Formula  Space group  Case  Functional  V/N [A^3/atom]  lab value
Ru2SrP2  I4/mmm  -  DFT-LDA  17  -
InAlMo2O8  P-3m1  -  r²SCAN  16  -
GaInCu2Te4  I-42m  +1% biaxial strain in the (001) plane  r2SCAN+D3(BJ)-ATM+SOC  29  -
Nb5Au  P4/mmm  -  HSE  18  -
Na4GaI5  I4/m  -  MACE-MPA-0 (machine-learned potential)  36  -
CuAuZr2  P4/mmm  -  HSE  19  -
Zr2N2Te  P63/mmc  at 10 GPa  revTPSS  16  -
D019 SnFe3  -  -  r²SCAN  14  volume = 13.98 Å³/atom (diffraction)
Ga2NAs  R3m  at 12 GPa  DFT-LDA  15  -
Pt3Rh  Cmmm  -  AM05  15  -
LuLa3S4TeSe  P1  -  HSE  33  -
Ta4FeCo  I422  -  SevenNet-0 (machine-learned potential)  16  -
Sn5S2Se2Te  R3m  -1.2% biaxial strain in the (10-10) plane  HSE  27  -
CoAl2  P4/mmm  -  HSE  14  -
Y2BiO2  I4/mmm  -2.4% biaxial strain in the (100) plane  r²SCAN  20  -
rocksalt ZnO  -  +0.75% biaxial strain in the (110) plane  GGA-PBEsol  10  unstrained ZnO (P63mc): volume = 11.80 Å³/atom (diffraction)
Zn3Hg2Mg2Te7  R3m  -  GGA-PBEsol  31  -
Co2VTiSb2  P-4m2  -  r²SCAN  17  -
Zn2Au2YSr  C2/m  -  r²SCAN  23  -
BiNaSTe  R3m  -  r²SCAN  28  -
Cu2AgSbTe4  I-42m  -  GGA-PBEsol  29  -
Y7InO12  Pm  -  GGA-PBEsol  13  -
Ga2CaO4  Fd-3m  -  GGA-PBEsol  12  Ga2CaO4 (P21/c): volume = 13.29 Å³/atom (diffraction)
Au3Sn2Pb  R32  -  GGA-PBEsol  23  -